First-principles data

formula	symmetry	case	measured	method	remark	result
cubic silicon nitride	-	-	Poisson's ratio 0.28 (γ, 298 K), Vickers hardness 35 GPa, longitudinal speed of sound 12.55 km/s (cubic spinel (gamma), ceramic, Brillouin scattering), transverse speed of sound 7.84 km/s (cubic spinel (gamma), ceramic, Brillouin scattering); Si3N4 (phase not stated): Debye temperature 1248 K	PBE	-	Voigt-Reuss-Hill Poisson ratio ν_VRH 0.170; Vickers hardness (empirical model) 37.55 GPa; vL (polycrystal) 12.58 km s⁻¹; vt (polycrystal) 7.938 km s⁻¹; Debye temperature from elastic constants 1278 K
B2 CdAg	-	-	-	PBEsol	-	Voigt-Reuss-Hill Poisson ratio ν_VRH 0.399
CaSiO3 (calcium metasilicate)	Pm-3m, #221	in the PbSiO3 lattice	unstrained CaSiO3 (wollastonite, P-1): longitudinal speed of sound 7.48 km/s, transverse speed of sound 4.26 km/s, Debye temperature 594 K (from elastic constants)	PBEsol	-	Voigt-Reuss-Hill Poisson ratio ν_VRH 0.185; vL (polycrystal) 8.794 km s⁻¹; vt (polycrystal) 5.468 km s⁻¹; Debye temperature from elastic constants 826.4 K
cubic K2ReBr6	Fm-3m	-	-	r²SCAN	not the ground state	Voigt-Reuss-Hill Poisson ratio ν_VRH 0.281; vL (polycrystal) 2.448 km s⁻¹; vt (polycrystal) 1.350 km s⁻¹; Debye temperature from elastic constants 141.5 K
ordered Hf0.75Ti0.25O2	P-43m, #215	-	-	PBE	-	Voigt-Reuss-Hill Poisson ratio ν_VRH 0.392; vL (polycrystal) 5.694 km s⁻¹; vt (polycrystal) 2.396 km s⁻¹; Debye temperature from elastic constants 364.3 K
TiNiSi	F-43m, #216	-	-	PBE	-	Voigt-Reuss-Hill Poisson ratio ν_VRH 0.259; vL (polycrystal) 7.438 km s⁻¹; vt (polycrystal) 4.241 km s⁻¹; Debye temperature from elastic constants 576.6 K
NaCl-type silver chloride	-	-	Poisson's ratio 0.414 (isotropic average of measured elastic constants), longitudinal speed of sound 3.132 km/s (rock salt, 293 K, Hill average of single-crystal constants, ultrasonic pulse), transverse speed of sound 1.194 km/s (rock salt, 295 K, Hill average of single-crystal elastic constants, ultrasonic pulse), Debye temperature 161 K (single crystal, from elastic constants)	PBEsol	-	Voigt-Reuss-Hill Poisson ratio ν_VRH 0.436; vL (polycrystal) 3.381 km s⁻¹; vt (polycrystal) 1.138 km s⁻¹; Debye temperature from elastic constants 141.4 K
cubic RbCdCl3	Pm-3m	on the lattice of CsCdCl3	-	PW91	-	Voigt-Reuss-Hill Poisson ratio ν_VRH 0.303; vL (polycrystal) 3.624 km s⁻¹; vt (polycrystal) 1.928 km s⁻¹; Debye temperature from elastic constants 206.1 K
KF	Fm-3m	-	Poisson's ratio 0.28, longitudinal speed of sound 4.63 km/s (NaCl structure, polycrystal, derived from elastic constants and density, VRH average), transverse speed of sound 2.55 km/s (rock salt, polycrystal), Debye temperature 336 K (calorimetric, low-temperature limit)	LDA	-	Voigt-Reuss-Hill Poisson ratio ν_VRH 0.297; vL (polycrystal) 5.118 km s⁻¹; vt (polycrystal) 2.749 km s⁻¹; Debye temperature from elastic constants 354.8 K
B1 cadmium selenide	-	-	CdSe (P63mc): Poisson's ratio 0.37, longitudinal speed of sound 3.57 km/s (single crystal, low temperature, resonant Brillouin scattering), transverse speed of sound 1.59 km/s, Debye temperature 181 K	LDA	-	Voigt-Reuss-Hill Poisson ratio ν_VRH 0.319; vL (polycrystal) 4.090 km s⁻¹; vt (polycrystal) 2.110 km s⁻¹; Debye temperature from elastic constants 252.0 K
Cr3AlN	Pm-3m, #221	-	-	PBEsol	-	Voigt-Reuss-Hill Poisson ratio ν_VRH 0.302; vL (polycrystal) 8.281 km s⁻¹; vt (polycrystal) 4.414 km s⁻¹; Debye temperature from elastic constants 663.6 K
zinc-blende ZnS	F-43m	-	Poisson's ratio 0.29 (sphalerite, CVD material), longitudinal speed of sound 5.4 km/s (from the elastic moduli and density), transverse speed of sound 2.56 km/s (sphalerite), Debye temperature 341 K (sphalerite, 0 K)	LDA	-	Voigt-Reuss-Hill Poisson ratio ν_VRH 0.311; vL (polycrystal) 5.610 km s⁻¹; vt (polycrystal) 2.938 km s⁻¹; Debye temperature from elastic constants 368.9 K
HgTaO3	Pm-3m, #221	-	-	PBE	-	Voigt-Reuss-Hill Poisson ratio ν_VRH 0.347; vL (polycrystal) 5.168 km s⁻¹; vt (polycrystal) 2.501 km s⁻¹; Debye temperature from elastic constants 354.0 K
Cu3Au-type NaPb3	-	-	-	PBEsol	-	Voigt-Reuss-Hill Poisson ratio ν_VRH 0.345; vL (polycrystal) 2.454 km s⁻¹; vt (polycrystal) 1.193 km s⁻¹; Debye temperature from elastic constants 130.6 K
vacancy-ordered double perovskite cesium hexachlorotungstate(IV)	Fm-3m, #225	-	-	r²SCAN	-	Voigt-Reuss-Hill Poisson ratio ν_VRH 0.288; vL (polycrystal) 2.303 km s⁻¹; vt (polycrystal) 1.256 km s⁻¹; Debye temperature from elastic constants 133.9 K
MgW2	Fd-3m, #227	-	-	r²SCAN	-	Voigt-Reuss-Hill Poisson ratio ν_VRH 0.328; vL (polycrystal) 4.681 km s⁻¹; vt (polycrystal) 2.370 km s⁻¹; Debye temperature from elastic constants 301.5 K
zinc-blende silicon carbide	-	-	Poisson's ratio 0.19 (β), microindentation hardness 2500 kgf/mm² (β, cubic), longitudinal speed of sound 11.2 km/s (cubic), Debye temperature 1200 K (3C, quoted as acoustic-phonon Debye temperature, approximate); SiC (phase not stated): transverse speed of sound 7.6 km/s (macroscopically isotropic)	PBEsol+D3	-	Voigt-Reuss-Hill Poisson ratio ν_VRH 0.174; Vickers hardness (empirical model) 28.34 GPa; vL (polycrystal) 12.15 km s⁻¹; vt (polycrystal) 7.635 km s⁻¹; Debye temperature from elastic constants 1149 K
fluorite-type barium fluoride	-	-	Poisson's ratio 0.31 (cubic, 293 K, polycrystal average from single-crystal data), longitudinal speed of sound 4.342 km/s (fluorite, 298 K, Hill average, pulse superposition), transverse speed of sound 2.28 km/s (fluorite, polycrystal), Debye temperature 282 K (from elastic constants, ultrasonic elastic constants at low temperature)	PBE	-	Voigt-Reuss-Hill Poisson ratio ν_VRH 0.308; vL (polycrystal) 4.258 km s⁻¹; vt (polycrystal) 2.244 km s⁻¹; Debye temperature from elastic constants 272.7 K
cubic strontium zirconate	Pm-3m, #221	-	SrZrO3 (Pnma): Poisson's ratio 0.25	RPBE	-	Voigt-Reuss-Hill Poisson ratio ν_VRH 0.243; vL (polycrystal) 7.103 km s⁻¹; vt (polycrystal) 4.136 km s⁻¹; Debye temperature from elastic constants 555.6 K
MgO (magnesium oxide)	-	-	Poisson's ratio 0.18 (298 K), longitudinal speed of sound 9.696 km/s (rock salt, 293 K, Hill average of single-crystal constants, resonance), transverse speed of sound 6.04 km/s (rock salt, 293 K, Hill average of single-crystal constants, resonance), Debye temperature 946 K (calorimetric, low-temperature limit)	PBEsol	-	Voigt-Reuss-Hill Poisson ratio ν_VRH 0.187; vL (polycrystal) 9.578 km s⁻¹; vt (polycrystal) 5.945 km s⁻¹; Debye temperature from elastic constants 925.1 K
delta-tantalum nitride	-	-	-	LAK	-	Voigt-Reuss-Hill Poisson ratio ν_VRH 0.357; vL (polycrystal) 5.646 km s⁻¹; vt (polycrystal) 2.660 km s⁻¹; Debye temperature from elastic constants 401.6 K
Rb2PtH6	Fm-3m	-	-	r²SCAN	-	Voigt-Reuss-Hill Poisson ratio ν_VRH 0.294; vL (polycrystal) 2.565 km s⁻¹; vt (polycrystal) 1.386 km s⁻¹; Debye temperature from elastic constants 178.8 K
ScNiP	F-43m, #216	-	-	PBEsol+U	-	Voigt-Reuss-Hill Poisson ratio ν_VRH 0.275; vL (polycrystal) 6.900 km s⁻¹; vt (polycrystal) 3.842 km s⁻¹; Debye temperature from elastic constants 523.7 K
RbCdBr3 (rubidium cadmium bromide)	Pm-3m, #221	-	-	LDA	-	Voigt-Reuss-Hill Poisson ratio ν_VRH 0.312; vL (polycrystal) 3.357 km s⁻¹; vt (polycrystal) 1.754 km s⁻¹; Debye temperature from elastic constants 185.0 K
Si (silicon)	-	-	Poisson's ratio 0.27 (single crystal, in (100) plane), microindentation hardness 1150 kgf/mm², longitudinal speed of sound 8.43 km/s (approximate, anisotropic), transverse speed of sound 5.35 km/s (298 K, isotropic average from elastic moduli), Debye temperature 625 K (diamond, mean value)	PBEsol	-	Voigt-Reuss-Hill Poisson ratio ν_VRH 0.232; Vickers hardness (empirical model) 9.244 GPa; vL (polycrystal) 8.697 km s⁻¹; vt (polycrystal) 5.140 km s⁻¹; Debye temperature from elastic constants 623.2 K
cubic germanium telluride	-	-	GeTe (R3m): Poisson's ratio 0.27 (resonant ultrasound spectroscopy at room temperature), longitudinal speed of sound 3.3 km/s (polycrystal, resonant ultrasound spectroscopy), transverse speed of sound 1.74 km/s (polycrystal, 300 K, resonant ultrasound); GeTe (trigonal, distorted NaCl, R3m): Debye temperature 205 K (calorimetric, three-dimensional Debye fit, 50 K to room temperature)	rev-vdW-DF2	-	Voigt-Reuss-Hill Poisson ratio ν_VRH 0.175; vL (polycrystal) 4.108 km s⁻¹; vt (polycrystal) 2.579 km s⁻¹; Debye temperature from elastic constants 278.4 K
cubic gallium nitride	-	-	Knoop hardness 17.95 GPa (zincblende); GaN (P63mc): Poisson's ratio 0.18 (single crystal, 298 K), longitudinal speed of sound 7.8 km/s (from the single-crystal elastic constants), transverse speed of sound 4.44 km/s (from the single-crystal elastic constants), Debye temperature 592 K (calorimetric, T→0 limit from published cryogenic heat capacities)	PBE+rVV10L	-	Voigt-Reuss-Hill Poisson ratio ν_VRH 0.255; Vickers hardness (empirical model) 15.52 GPa; vL (polycrystal) 7.242 km s⁻¹; vt (polycrystal) 4.151 km s⁻¹; Debye temperature from elastic constants 605.5 K
zinc-blende Si0.5Ge0.5	-	-	-	LDA	-	Voigt-Reuss-Hill Poisson ratio ν_VRH 0.222; Vickers hardness (empirical model) 8.693 GPa; vL (polycrystal) 6.375 km s⁻¹; vt (polycrystal) 3.812 km s⁻¹; Debye temperature from elastic constants 454.4 K
LuB6 (lutetium hexaboride)	Pm-3m, #221	-	-	PBEsol	-	Voigt-Reuss-Hill Poisson ratio ν_VRH 0.356
KCl (potassium chloride)	-	-	Poisson's ratio 0.29 (rocksalt), longitudinal speed of sound 3.92 km/s (298 K), transverse speed of sound 2.17 km/s (from the shear modulus and density), Debye temperature 230 K (sylvite)	PBEsol	-	Voigt-Reuss-Hill Poisson ratio ν_VRH 0.272; vL (polycrystal) 3.973 km s⁻¹; vt (polycrystal) 2.223 km s⁻¹; Debye temperature from elastic constants 236.3 K
PbSnO3 (lead metastannate)	Pm-3m, #221	pressurized to 20 GPa	-	PBE	-	Voigt-Reuss-Hill Poisson ratio ν_VRH 0.303; vL (polycrystal) 6.208 km s⁻¹; vt (polycrystal) 3.301 km s⁻¹; Debye temperature from elastic constants 471.8 K
ScN (scandium nitride)	Fm-3m, #225	-	Debye temperature 721 K	r²SCAN	-	Voigt-Reuss-Hill Poisson ratio ν_VRH 0.188; vL (polycrystal) 10.14 km s⁻¹; vt (polycrystal) 6.285 km s⁻¹; Debye temperature from elastic constants 915.3 K